First-principles data

Formula  Space group  System  Functional  Remark  Volume [Å³ per atom]  lab value
tetragonal Y2LuAlO (yttrium lutetium aluminum oxide)  P4/mmm  at 10 gigapascals  HSE06  -  18.7  -
orthorhombic WO3 (tungsten trioxide)  Pbcm  ε_[100] = -0.75%, uniaxial  PET-OMat-S (machine-learned potential)  doubtful  14.2  unstrained WO3 (P21/c): volume = 13.22 Å³/atom (diffraction)
BN  F-43m  -  r2SCAN+D3(BJ)  -  5.8  volume = 5.91 Å³/atom (diffraction)
orthorhombic ordered Sn1.5Si1.5Pb  Amm2  at 3 gigapascals  r2SCAN+rVV10+SOC  -  28.3  -
ZrPd3  Pm-3m  -  PBEsol  -  15.6  ZrPd3 (P63/mmc): volume = 15.74 Å³/atom (diffraction)
hexagonal BaNiZnH6 (barium nickel zinc hydride)  P-6m2  -  r2SCAN  -  10.2  -
cubic Ca3InO (calcium indium oxide)  Pm-3m  -  LDA  -  21.4  -
cinnabar-type mercury selenide  P3221  -  PBEsol+D3(BJ)  -  23.8  HgSe (F-43m): volume = 28.07 Å³/atom (diffraction)
hexagonal Ti2CuC (titanium copper carbide)  P63/mmc  -  SevenNet-l3i5 (machine-learned potential)  -  13.0  -
trigonal ReFePt intermetallic  P3m1  -  WC  not the ground state  13.6  -
B2 CoHf  Pm-3m  -  HSE12  -  16.6  volume = 15.84 Å³/atom (diffraction)
rhombohedral CsNbCl6 (cesium hexachloroniobate(V))  R-3  at 2 gigapascals  r2SCAN  doubtful: two programs disagree under PBEsol  26.6  -